- Ca3Fe2Si3O12 (Ia-3d): PBE+U isotropic shear modulus 76.5 GPa, isotropic Young's modulus 193 GPa, isotropic Poisson's ratio 0.263, elastic constant C11 247 GPa, elastic constant C12 80.6 GPa, elastic constant C13 80.6 GPa [experiment: shear modulus = 90 GPa (andradite, garnet, single crystal, 298 K, 96 mol% andradite), C11 = 289 GPa (andradite, garnet, single crystal, 298 K, 96 mol% andradite), C12 = 92 GPa (andradite, garnet, single crystal, 298 K, 96 mol% andradite)]
- rhombohedral elemental sulfur: r²SCAN+rVV10 theoretical band gap 2.10 eV [experiment: S (native sulfur, Fddd): band gap = 2.6 eV (approximate)]
- AlSb (aluminium antimonide) (F-43m): DFT-PBEsol elastic constant C33 80.8 GPa, elastic constant C44 37.1 GPa, elastic constant C66 37.1 GPa [experiment: C44 = 41.6 GPa (300 K)]
- BaLa2In2Se7 (Pbam): PBE0 volume 27.9 Å³ per atom
- Bi2ZnB2O7 (bismuth zinc oxyborate) (Pba2): BLYP lattice constant a 11.087 Å, lattice constant b 11.286 Å, lattice constant c 5.008 Å [experiment: a = 10.823, b = 11.016, c = 4.884 Å (293 K, diffraction, on the paper's own axes)]
- GdAl2 (Fd-3m): r²SCAN+rVV10 bulk modulus 83 GPa [experiment: bulk modulus = 78 GPa]
- wolframite-type MgWO4 (P2/c): PBE+U volume 11.3 Å³ per atom [experiment: volume = 11.00 Å³/atom (diffraction)]
- ScF3 (Pm-3m): DFT-PBEsol theoretical band gap 6.26 eV